DFT results

Within G0W0@r²SCAN, Bi12SnO20 (I23) (start: r²SCAN) is found to have a minimum direct G0W0 band gap (r2SCAN starting point) of 4.30 eV and an energy difference between the lowest direct and fundamental quasiparticle gaps (G₀W₀, r²SCAN starting point) of 0.39 eV. ScGaN2 (Pna2_1) (start: r²SCAN) was studied in G0W0@r²SCAN, where its minimum direct G0W0 band gap (r2SCAN starting point) equals 4.56 eV and its energy difference between the lowest direct and fundamental quasiparticle gaps (G₀W₀, r²SCAN starting point) equals 0.00 eV. tungstenite (WS2) (P6_3/mmc) (start: r²SCAN) was studied in G0W0@r²SCAN, where its minimum direct G0W0 band gap (r2SCAN starting point) equals 2.26 eV and its energy difference between the lowest direct and fundamental quasiparticle gaps (G₀W₀, r²SCAN starting point) equals 0.70 eV. In the lab, WS2 (P63/mmc) shows a smallest direct gap of 1.97 eV (roughly, as the A exciton's energy, at an unstated temperature, by spectroscopic ellipsometry, on exfoliated multilayer flakes). Sb(N3)3 (P-1) (start: r²SCAN) was studied in G0W0@r²SCAN, where its minimum direct G0W0 band gap (r2SCAN starting point) equals 4.36 eV and its energy difference between the lowest direct and fundamental quasiparticle gaps (G₀W₀, r²SCAN starting point) equals 0.03 eV. Within G0W0@r²SCAN, zinc-blende CdTe (F-43m) (start: r²SCAN) is found to have a minimum direct G0W0 band gap (r2SCAN starting point) of 1.80 eV and an energy difference between the lowest direct and fundamental quasiparticle gaps (G₀W₀, r²SCAN starting point) of 0.00 eV. In the lab, CdTe (F-43m) shows a band gap of 1.56 eV (zincblende, 300 K). 4H-SiC (P6_3mc) (start: r²SCAN) was studied in G0W0@r²SCAN, where its minimum direct G0W0 band gap (r2SCAN starting point) equals 4.70 eV and its energy difference between the lowest direct and fundamental quasiparticle gaps (G₀W₀, r²SCAN starting point) equals 1.24 eV. As measured, SiC (cubic, F-43m) has a smallest direct gap of 6.0 eV (300 K). Bi2ZrO5 (Pnma) (start: r²SCAN) was studied in G0W0@r²SCAN, where its minimum direct G0W0 band gap (r2SCAN starting point) equals 2.60 eV and its energy difference between the lowest direct and fundamental quasiparticle gaps (G₀W₀, r²SCAN starting point) equals 0.00 eV. Ga3AlP4 (P-43m) (start: r²SCAN) was studied in G0W0@r²SCAN, where its minimum direct G0W0 band gap (r2SCAN starting point) equals 2.50 eV and its energy difference between the lowest direct and fundamental quasiparticle gaps (G₀W₀, r²SCAN starting point) equals 0.04 eV. Within G0W0@r²SCAN, brownmillerite Sr2In2O5 (Ima2) (start: r²SCAN) is found to have a minimum direct G0W0 band gap (r2SCAN starting point) of 2.90 eV and an energy difference between the lowest direct and fundamental quasiparticle gaps (G₀W₀, r²SCAN starting point) of 0.00 eV. Ca3Al2Si3O12 (Ia-3d) (start: r²SCAN) was studied in G0W0@r²SCAN, where its minimum direct G0W0 band gap (r2SCAN starting point) equals 8.56 eV and its energy difference between the lowest direct and fundamental quasiparticle gaps (G₀W₀, r²SCAN starting point) equals 0.00 eV. Within G0W0@r²SCAN, Hf2(CN2)N2 (P-3m1) (start: r²SCAN) is found to have a minimum direct G0W0 band gap (r2SCAN starting point) of 4.05 eV and an energy difference between the lowest direct and fundamental quasiparticle gaps (G₀W₀, r²SCAN starting point) of 0.29 eV. Within G0W0@r²SCAN, MgBeTe2 (I-42d) (start: r²SCAN) is found to have a minimum direct G0W0 band gap (r2SCAN starting point) of 3.53 eV and an energy difference between the lowest direct and fundamental quasiparticle gaps (G₀W₀, r²SCAN starting point) of 0.00 eV.